1. Mg2HgZnSe4 [R3m]: DFT (PBEsol) lowest ω_opt(Γ) (< 0 if imaginary) 21.47 cm⁻¹, lattice thermal conductivity (κxx + κyy + κzz)/3 at 300 K 2.404 W/m-K, κph(300 K) perpendicular to the c axis 3.189 W/m-K, isotropic average of the lattice thermal conductivity tensor at 300 K in the absence of isotopic disorder 2.468 W/m-K
2. RuLu [No. 221]: hybrid DFT (HSE06) atomic volume 18.4 Å3/atom; vs expt.: volume 18.45 Å³/atom (diffraction)
3. Zr₂CN [No. 58]: PET-MAD-S 1.6 (machine-learned potential) atomic volume 12.6 Å3/atom
4. ordered ScHf₀.₅Zr₀.₅NO₂ [No. 5]: MACE-MPA-0+D3(BJ) (machine-learned potential) atomic volume 12.4 Å3/atom
5. Pd3Ge [I4/mcm]: MS1 atomic volume 14.6 Å3/atom
6. Al2STe2 [Imm2]: DFT (PBEsol) mean electronic dielectric constant ε∞ 7.053, polarization-averaged long-wavelength refractive index 2.656
7. Ir₄Fe [No. 87]: DFT (LDA) (remark: not the ground state) magnetic moment per atom 0.48 Bohr magnetons per atom
8. InCuAg₄ [No. 156]: SevenNet-0 (machine-learned potential) lowest ω_opt(Γ) (< 0 if imaginary) 30.32 cm⁻¹
9. Pd₂LuBaP₂ [No. 164]: DFT (PBEsol) calculated electronic band gap 0.00 eV
10. ordered In₀.₆Al₀.₄P₀.₆As₀.₄ [No. 160]: GFN1-xTB (tight binding) atomic volume 24.5 Å3/atom
11. MgSn2As2 [Cmc21]: DFT (PBEsol) enthalpy of formation -0.14 eV atom⁻¹
12. MgSrAsO₄F [No. 15]: B1WC calculated smallest direct gap 5.863 eV
13. Cu₂Ni [No. 164]: r2SCAN+rVV10 ρλ figure of merit for basal-plane transport 6.297 10⁻¹⁶ Ω m², product of resistivity and electron mean free path along the c direction 9.552 10⁻¹⁶ Ω m²
14. ordered Mg₀.₅Cd₀.₅S₀.₅Te₀.₅ [No. 156], +1% uniaxial strain along [0001]: PET-OMat-S+D3(BJ) (machine-learned potential) atomic volume 28.7 Å3/atom
15. ordered Sn₀.₂Si₀.₃Ge₀.₅ [No. 160], +0.75% shear strain between [0001] and [1-100]: PET-OMAD-S (machine-learned potential) lowest ω_opt(Γ) (< 0 if imaginary) 31.72 cm⁻¹
16. LaSr₂LiSe₄ [No. 10]: HISS me* 0.43 m_e
17. Pb3SnO [Pm-3m]: DFT (r2SCAN) atomic volume 25.6 Å3/atom
18. Sc5Al3N8 [Pmmm]: DFT (r2SCAN) lowest ω_opt(Γ) (< 0 if imaginary) 98.81 cm⁻¹
19. ZnTi₄ [No. 139]: optPBE-vdW density of states within about 0.4 eV of the Fermi energy 1.283 states/eV per atom
20. ZnAgCl3 [P-31m]: SevenNet-0 (machine-learned potential) elastic stiffness constant C11 50.09 GPa, elastic stiffness constant C12 33.71 GPa, elastic stiffness constant C13 1.90 GPa, elastic stiffness constant C33 4.74 GPa, elastic stiffness constant C44 -0.23 GPa
21. CrMo₂W [No. 216]: BEEF-vdW polycrystalline longitudinal sound velocity 5.968 km/s, polycrystalline transverse sound velocity 3.191 km/s, Debye characteristic temperature from elastic data 430.8 K
22. Zn₂CdBeS₄ [No. 121]: DFT (r2SCAN) enthalpy of formation -1.00 eV atom⁻¹
23. Ga₂MoNaF₆ [No. 225]: DFT (PBEsol) lowest ω_opt(Γ) (< 0 if imaginary) -107.7 cm⁻¹
24. ordered Sc₀.₇₅In₀.₂₅N [No. 139]: PET-OMat-S (machine-learned potential) atomic volume 11.9 Å3/atom
25. Sc3In3YN7 [R3m]: hybrid DFT (HSE06) (remark: doubtful: it includes the strain energy of another functional's geometry) enthalpy of formation -1.01 eV atom⁻¹
26. Na₈Se₃O [No. 221]: B3PW91 calculated electronic band gap 3.03 eV
27. Cd₂HgSTe₂ [No. 5]: PET-OMat-S (machine-learned potential) (remark: without LO-TO splitting) highest-frequency Γ mode without LO–TO splitting 235 cm⁻¹
28. V₃MnSe₈ [No. 164]: r2SCAN+rVV10 magnetic moment per atom 0.53 Bohr magnetons per atom
29. Zn3PI3 [Pm], -1.2% uniaxial strain along [100]: DFT (r2SCAN) cell parameter a 6.832 Å, cell length b 4.145 Å, cell parameter along the c axis 7.366 Å, mass density 4.838 g cm⁻³, average nearest-neighbor distance 2.468 Å, smallest first-neighbour distance of zinc 2.292 Å; vs expt.: unstrained Zn3PI3 (disordered defect zincblende, F-43m): density 4.87 g/cm³
30. RuBaP [No. 129]: MACE-MPA-0 (machine-learned potential) bulk modulus K 35 GPa
31. MgAg2SnSSe3 [Cm]: PET-OMat-S (machine-learned potential) (remark: without LO-TO splitting) highest-frequency Γ mode without LO–TO splitting 299 cm⁻¹
32. Sn₂CdPbTe₄ [No. 10], -1.6% uniaxial strain along [001]: DFT (PBEsol) (remark: without LO-TO splitting) highest-frequency Γ mode without LO–TO splitting 118 cm⁻¹